r²SCAN predicts that D019 Fe3Sn has a density of 8.39 g/cm³, an energy above competing phases of 64 meV/atom, a cohesive energy of 4.25 eV/atom and a states at Fermi level of 0.56 per eV per atom.
the study of doping limits (r2SCAN+rVV10, against HSE06's band edges) gives MgHgSn2As4 [I-4] a n-type doping limit below the conduction-band bottom of -0.63 eV, a p-type doping limit above the valence-band top of 0.31 eV and a lower doping limit of -0.63 eV.
r²SCAN gives Pd5Ga3 [Pbam] a density of 10.55 g/cm³, an energy above competing phases of 13 meV/atom, a cohesive energy of 4.25 eV/atom and a states at Fermi level of 0.39 per eV per atom.
HSEsol predicts that BiIn31Te32S16 [Cm] has a magnetic moment of 0.00 μB/atom.
HSEsol predicts that BiInO4 [Cmmm] has a formation energy of -1.17 eV/atom.
r2SCAN+rVV10 predicts that the (02-21) face of PN5S3F2 [R3m] has a surface energy of 0.14 J/m2.
r²SCAN predicts that alpha-SrAl2O4 (remark: without LO-TO splitting) has a highest zone-center phonon of 898 cm-1.
evGW0 predicts that Pb2SeS [R-3m] has a calculated band gap of 0.87 eV. Experimentally, PbS0.5Se0.5 (alloy, Fm-3m) has a band gap of 0.33 eV (300 K).
r²SCAN predicts that Dy2Fe12Al5 [R3m] has a density of 6.86 g/cm³, an energy above competing phases of 62 meV/atom and a states at Fermi level of 0.64 per eV per atom.
r²SCAN predicts that Hf5Sb9 [P4/n] has a magnetic moment of 0.00 μB/atom.
r²SCAN predicts that TlCu2O2 [Imma] has a density of 8.04 g/cm³, an energy above competing phases of -11 meV/atom and a cohesive energy of 3.78 eV/atom.
r²SCAN predicts that Sc5Mo2 [C2/m] has a bulk modulus of 83 GPa.
HSE predicts that Cu2SiTe3 [Cc] has a volume of 26.3 Å³/atom.
PET-MAD, on structures that it relaxed and DFT didn't gives the (0001) surface of Hf3Co8Ga [R3m] (remark: on the Co side of (0001), next to Co) a barrier to splitting gaseous H2O by a learned potential, which relaxed the structures of 0.18 eV, a barrier to splitting adsorbed H2O by a learned potential, which relaxed the structures of 0.55 eV and a transition-state energy for splitting H2O by a learned potential, which relaxed the structures of 0.18 eV.
r²SCAN gives the (11-1) face of Na2ReO3 [C2/m] a surface energy of 0.99 J/m2.
HSE predicts that RbMgBO3 [P2_13] has a calculated least direct gap of 6.34 eV.